Simulation summary

Q: What does vdW-DF-C09 give for CsCl-type MgAg?
A: The average volume per atom is 17.8 Å³/atom.
Experiment gives MgAg (Pm-3m) a volume of 18.16 Å³/atom (diffraction).

Task: estimate the PBE+D3(BJ) result for cubic MgIn$_{2}$Se$_{4}$ (magnesium indium selenide) (space group Fd$\bar{3}$m).
Answer: average volume per atom 25.8 Å³/atom

Task: estimate the PBE result for tetragonal Ni$_{2}$BaPAs (space group P4mm) (uniaxially strained by -1.6% along [110]).
Answer: average volume per atom 19.4 Å³/atom

Q: What does PBEsol give for beta-GaN?
A: The average volume per atom is 11.4 Å³/atom.
In experiments on GaN (P63mc), the volume is 11.52 Å³/atom (diffraction).

Q: What does PBE give for SnPSe3 (space group P21/c)?
A: The average volume per atom is 27.2 Å³/atom.
When it is measured, the volume is 25.25 Å³/atom (diffraction).

Task: estimate the rev-vdW-DF2 result for monoclinic AlGaBAs$_{3}$ (space group Cm).
Answer: average volume per atom 20.6 Å³/atom

Task: estimate the EAM (force field) result for L12 Au$_{3}$Pd (space group Pm$\bar{3}$m).
Answer: average volume per atom 16.4 Å³/atom

Q: What does r2SCAN give for tetragonal TlAlAs$_{2}$ (thallium aluminum arsenide) (space group P4/mmm) (at a pressure of 1.5 GPa)?
A: The average volume per atom is 21.7 Å³/atom.

Task: estimate the RPBE result for Au.
Answer: average volume per atom 18.5 Å³/atom
Experiment gives it a volume of 16.96 Å³/atom (diffraction).

Q: What does PET-OMat-S+D3(BJ) (machine-learned potential) give for Sc5YN6 (space group P4/mmm)?
A: The average volume per atom is 11.8 Å³/atom.

Q: What does LDA give for monoclinic ordered In$_{0.875}$Al$_{0.125}$P$_{0.25}$As$_{0.75}$ (space group Pm) (at a pressure of 4 GPa)?
A: The average volume per atom is 24.8 Å³/atom.

Q: What does PET-MAD-S 1.6 (machine-learned potential) give for cubic Sn (space group Fm$\bar{3}$m) (uniaxially strained by +2.4% along [111])?
A: The average volume per atom is 27.4 Å³/atom.
As measured, unstrained Sn (I41/amd) has a volume of 27.06 Å³/atom (298 K, diffraction).